InSc₃Y₃N₇ [R3m] was studied in PBEsol, where its volume equals 12.7 A^3/atom.
In experiments on NaO3Cl (P21/c), the volume is 14.67 Å³/atom (diffraction). Within PBEsol+D3, NaO₃Cl [P2₁/m] is found to have a volume of 13.1 A^3/atom.
As measured, SnSe2 (P-3m1) has a volume of 25.64 Å³/atom (diffraction). CdI2-type stannic selenide was studied in r²SCAN+D3(BJ), where its volume equals 26.3 A^3/atom.
Within PBE, Ag4InBi [P-6m2] (at 8 GPa) is found to have a volume of 19.6 A^3/atom.